How well do first-principles methods describe AsI3 (R-3)?

### Density
| source | value | notes |
|---|---|---|
| r2SCAN+rVV10 | 5.01 g/cm³ | calculated |
| rev-vdW-DF2 | 5.13 g/cm³ | calculated |
| HSE06+D3 | 5.3 g/cm³ | calculated |
| r2SCAN+D3(BJ) | 4.904 g/cm³ | calculated |
| PBE+D3(BJ) | 5.225 g/cm³ | calculated |
| experiment | 4.73 g/cm³ | hexagonal, 298 K |

### Lattice constant c
| source | value | notes |
|---|---|---|
| MS2 | 21.52 Å | calculated |
| r2SCAN+rVV10 | 20.42 Å | calculated |
| r2SCAN0 | 22.27 Å | calculated |
| r2SCAN+D3(BJ) | 20.66 Å | calculated |
| r2SCAN-L | 21.62 Å | calculated |
| r2SCAN | 21.81 Å | calculated |
| LAK | 22.57 Å | calculated |
| HSE06 | 23.11 Å | calculated |
| PBE+D3(BJ) | 20.01 Å | calculated |
| PBE0 | 23.39 Å | calculated |
| r2SCANh | 22.08 Å | calculated |
| r2SCAN+D4 | 20.98 Å | calculated |
| vdW-DF2 | 22.05 Å | calculated |
| BEEF-vdW | 23.09 Å | calculated |
| experiment | 21.38 Å | DO5 |
| experiment | 21.415 Å | rhombohedral molecular, 300 K, hexagonal setting, synchrotron powder XRD |
| experiment | 21.36 Å | trigonal, D0_5 type |

### Electronic dielectric constant
| source | value | notes |
|---|---|---|
| PBE+D3(BJ) | 8.65 | calculated |
| r2SCAN shifted to the HSE06 gap + spin-orbit coupling | 7.93 | calculated |
| r2SCAN+rVV10 shifted to the HSE06 gap | 7.82 | calculated |
| experiment | 3.9 | along c |
| experiment | 4.8 | in the basal plane |